Simulation summary

| crystal | space group | case | theory | remark | result | lab value |
|---|---|---|---|---|---|---|
| Sr3Sb2O8 | #166 | under biaxial strain of +1% in the (0001) plane | DFT (r2SCAN) | - | cell volume per atom 16 Å³ per atom | - |
| LiZrIrSi | F-43m | - | DFT (r2SCAN) | - | elastic stiffness coefficient c44 100.2 GPa; Poisson's ratio (Hill) 0.296; longitudinal wave speed cL in a polycrystal 5.536 km/s; polycrystalline shear wave velocity 2.979 km/s; Debye temperature from elastic constants 403.2 K | - |
| Ti3Cu2In3 intermetallic | #189 | +1.6% equibiaxial strain in (0001), other strain components zero | rVV10 | - | magnetic moment per atom 0.1 μB/atom | - |
| Ga2AlNAs2 | #164 | constrained to the In2AlNAs2 lattice | OFR2 | - | calculated band gap 0.0 eV | - |
| C2As4O4Se3 | #15 | - | r²SCAN+D4 | - | E_f -0.2 eV atom⁻¹ | - |
| GeSi5 | #164 | -1% uniaxial deformation along [0001] | GLLB-SC | - | direction-averaged hole mass mh (harmonic mean) 0.208 m0 | - |
| NbRh6Ga intermetallic | #123 | - | DFT (r2SCAN) | - | ρ_calc 11.43 g/cm³; average nearest-neighbor distance 2.707 Å; cell parameter a 5.448 Å; c 3.817 Å; avg. NN distance at the Nb site (12 neighbors) 2.722 Å | - |
| 4H-SnS2 | #186 | 2 GPa | HSE06+D3(BJ) | - | threshold energy for strong absorption (10 per micrometer) 3.179 eV; reflectance at 589 nm 22.77 %; n at 589 nm 2.825; optical constant k at λ = 589 nm 0.000; n at 193 nm 3.009; optical constant k at λ = 193 nm 1.843 | SnS2 (CdI2 type, P-3m1) at ambient pressure: refractive index 2.72 (single crystal, at 2100 nm, in the basal plane, 300 K, reflectivity) |
| Sr2HfSbO6 | P21/c | - | BLYP | - | calculated band gap 0.0 eV | - |
| Na3PS4 | #31 | - | hybrid DFT (HSE06) | - | ρ_calc 1.824 g/cm³; average nearest-neighbor distance 2.293 Å; cell parameter a 8.428 Å; unit-cell parameter b 7.259 Å; c 6.790 Å; mean first-shell distance at the S site 2.039 Å | Na3PS4 (cubic, I-43m): density 2.2 g/cm³ (approximate value) |
| CaGe2O5 | P-1 | -2.25% biaxial strain in the (001) plane | rigid-ion Morse (force field) | doubtful | cell volume per atom 11 Å³ per atom | unstrained CaGe2O5 (P-1): volume 11.35 Å³/atom (diffraction) |
| GaAl4BP6 | #156 | - | hybrid DFT (HSE06) | - | cell volume per atom 19 Å³ per atom | - |
| aluminum molybdenum oxide Al6MoO12 | #148 | - | DFT (r2SCAN) | - | cell volume per atom 9 Å³ per atom | - |
| antifluorite K2ReCl6 | #225 | +3% uniaxial deformation along [001] | DFT (r2SCAN) | not the ground state | cell volume per atom 27 Å³ per atom | unstrained K2ReCl6 (Fm-3m): volume 26.64 Å³/atom (diffraction) |
| cobalt tungsten antimonide CoWSb2 | #194 | - | DFT (PBEsol) | doubtful | density of electronic states g(E) within roughly 0.2 eV on either side of the Fermi level 0.511 states/eV per atom | - |
| CB4Cl6O | R3m | at 0.5 GPa | GLLB-SC | doubtful: the result may have an error that comes from the set-up or the analysis | conduction-band effective mass 2.64 m0 | - |
| CoPt4 | I4/mmm | - | MACE-MPA-0 (machine-learned potential) | - | elastic stiffness coefficient c44 86.17 GPa; Poisson's ratio (Hill) 0.362; longitudinal wave speed cL in a polycrystal 4.396 km/s; polycrystalline shear wave velocity 2.045 km/s; Debye temperature from elastic constants 278.8 K | - |
| rhodium lithium zinc germanide Rh8Li3ZnGe4 | #139 | - | GAM | - | cell volume per atom 13 Å³ per atom | - |
| Lu3PdNi2 intermetallic | #123 | under biaxial strain of -1% in the (100) plane | hybrid DFT (HSE06) | - | density of electronic states g(E) within roughly 0.2 eV on either side of the Fermi level 0.463 states/eV per atom; elastic strain energy 2.195 meV atom⁻¹; half-trace of the in-plane stress tensor (compression negative) -2.008 GPa | - |
| AlB4N3P2 | R3m | - | GFN1-xTB (tight binding) | - | cell volume per atom 9 Å³ per atom | - |
| Ti3WCu3 intermetallic | #160 | - | SevenNet-0 (machine-learned potential) | doubtful: it relaxed to a cell whose proportions differ from the given one's by over 8% | compression modulus 138 GPa | - |
| NbV4Rh5 intermetallic | #123 | +2.4% uniaxial deformation along [100] | DFT (PBEsol) | - | density of electronic states g(E) within roughly 0.2 eV on either side of the Fermi level 1.114 states/eV per atom; elastic strain energy 7.896 meV atom⁻¹; tension-positive uniaxial stress 7.266 GPa | - |
| TiNb4 intermetallic | #12 | +1.6% uniaxial deformation along [100] | DFT (LDA) | - | density of electronic states g(E) within roughly 0.2 eV on either side of the Fermi level 1.479 states/eV per atom | - |
| platinum mercury fluoride PtHgF6 | #148 | -0.8% uniaxial deformation along [0001] | SevenNet-0 (machine-learned potential) | - | cell volume per atom 15 Å³ per atom | - |